Calculated properties

Calculations on PtNi<sub>3</sub>Si<sub>4</sub> [R3] (-3% (0001) biaxial strain) with PBE yield a mean density of states in a window of roughly ±0.2 eV centred on E<sub>F</sub> of 0.414 states/eV per atom, an elastic strain energy of 14.13 meV per atom and a half-trace of the in-plane stress tensor (compression negative) of -6.208 GPa. Calculations on TaWN<sub>2</sub> [P3m1] with PET-OMat-S (machine-learned potential) yield a formation energy per atom of -0.42 eV per atom. With PBEsol, we obtain for Mg<sub>2</sub>SnSiO<sub>6</sub> [Cm] a minimum optical phonon frequency ω<sub>min</sub> at the Γ point (imaginary modes negative) of 66.67 cm⁻¹, an average electronic part of the relative permittivity of 3.430 and a zero-frequency electronic refractive index (directional average) of 1.852. Calculations on Zn2SnGeO6 [R3] with SevenNet-0 (machine-learned potential) (remark: without LO-TO splitting) yield a top zone-centre optical mode of 680 cm⁻¹. Calculations on CuVAsO<sub>6</sub> [Cc] with PBEsol yield a density ρ of 4.092 g cm⁻³, a mean nearest-neighbour (NN) spacing of 1.722 Å, a lattice parameter a of 9.998 Å, a lattice parameter b of 8.937 Å, a c of 5.505 Å and a β (conventional cell) of 109.6 deg. With r2SCAN+rVV10, we obtain for BaPb<sub>2</sub>Sn<sub>3</sub>O<sub>9</sub> [P4/mmm] (+4.5% [110] uniaxial strain) an electron effective mass m* of 0.24 m_0. With PET-OMAD-S (machine-learned potential), we obtain for Ti2SiGe [Pmmm] a cell volume per atom of 14.8 A^3/atom. Calculations on fcc Nb with PBEsol yield a mean density of states in a window of roughly ±0.2 eV centred on E<sub>F</sub> of 1.500 states/eV per atom and a mean carrier speed at the Fermi energy of 5.111 10⁵ m/s. With MACE-MPA-0 (machine-learned potential), we obtain for Ca2ScTaO6 [P4/mmm] a cell volume per atom of 13.2 A^3/atom. With GLLB-SC, we obtain for CdMg2ZnS3Se [Cm] (-2.4% biaxial strain in the (001) plane) an electron effective mass m* of 0.24 m_0. With PBE, we obtain for bütschliite K<sub>2</sub>CaC<sub>2</sub>O<sub>6</sub> (-0.5% (0001) biaxial strain) a cell volume per atom of 14.4 A^3/atom. Measurements on unstrained K2CaC2O6 (R-3m) find a volume of 13.83 Å³/atom (diffraction). Calculations on SrGaNO<sub>2</sub> [P4/mmm] with PET-OMat-S (machine-learned potential) yield a cell volume per atom of 12.9 A^3/atom. Calculations on Hf3ReS8 [P-6m2] (at 1.5 GPa) with PBE+D3(BJ) yield a lattice parameter a of 3.417 Å, a c of 23.36 Å, a density ρ of 6.876 g cm⁻³, a mean nearest-neighbour (NN) spacing of 2.502 Å and a mean bond length between the Hf site and its 6 nearest neighbours of 2.530 Å. Calculations on Ti2Ta2Ir5Ni [P4mm] with LDA (remark: doubtful: it includes the strain energy of another functional's geometry) yield a formation energy per atom of -0.50 eV per atom. With r2SCAN, we obtain for Sc4InBP6 [P3m1] a density ρ of 3.019 g cm⁻³, a mean nearest-neighbour (NN) spacing of 2.425 Å, a lattice parameter a of 4.348 Å, a c of 16.50 Å and a mean distance between the P site and its first-shell neighbors of 2.553 Å. With MACE-MPA-0 (machine-learned potential), we obtain for ScInGa<sub>2</sub>O<sub>6</sub> [R3] (+2.25% (0001) biaxial strain) an elastic strain energy of 12.15 meV per atom and a half-trace of the in-plane stress tensor (compression negative) of 7.533 GPa.